crystal; space group; case; observed; method; remark; result
Ge6 Si1 Sn5; P31m, no. 157; -; -; r²SCAN+SOC; -; average volume per atom 27.3 Å³ per atom
Hf4 N7 Zr3; R-3m, no. 166; +4.5% shear strain between [0001] and [1-100]; -; rev-vdW-DF2; -; calculated electronic band gap 0.00 eV
Co1 Ir1 Si4; R-3m, no. 166; -; -; SevenNet-l3i5 (machine-learned potential); -; "G_H 17.87 GPa; E_VRH 51.69 GPa; elastic modulus C11 176.7 GPa; elastic modulus C12 131.3 GPa; elastic modulus C13 156.9 GPa; elastic modulus C33 252.9 GPa"
Te4 Ti1 W1; -; two-dimensional (2D) nanosheet; -; GGA-PBEsol; -; "nearest-neighbor distance averaged over all atoms 2.725 Å; thickness d from the bottommost to the topmost atom 3.773 Å; cell length a 3.474 Å; cell length b 6.261 Å; average distance from the Ti site to its 6 nearest neighbors 2.757 Å"
cubic aluminium phosphide; -; -; -; PET-OMat-S+D3(BJ) (machine-learned potential); -; average volume per atom 20.3 Å³ per atom
CoCuSi2; Pmc21; -; -; PET-OMAD-S (machine-learned potential); -; average volume per atom 12.2 Å³ per atom
Al1 Ga2 Sb3; Cm, no. 8; -; -; PBE0; doubtful: it includes the strain energy of another functional's geometry; total energy with respect to the Imm2-ordered phase -0.024 meV/atom
Al1 Ga2 N3; P3m1, no. 156; P3m1 order with 17% unlike pairs; Al1 Ga2 N3 (alloy, P63mc): band gap = 4.09 eV (film, photoluminescence peak); HSE06 hybrid DFT; -; calculated E_g^dir 3.683 eV
ScInN2; Pmmm; -; -; revPBE; doubtful; reciprocal of the direction-averaged inverse hole effective mass 0.554 m0
CdInAlO4; Imma; +2.4% biaxial strain in the (001) plane, other dimensions held; -; GGA-PBE; -; "nearest-neighbor distance averaged over all atoms 2.051 Å; smallest first-neighbour distance of oxygen 1.949 Å; longest O bond length in the first coordination shell 2.280 Å"
rock-salt lithium hydride; -; -; -; GW (G₀W₀@PBE); -; calculated electronic band gap 4.85 eV
fcc nickel; -; -; volume = 10.94 Å³/atom (diffraction); r2SCAN meta-GGA; -; average volume per atom 10.5 Å³ per atom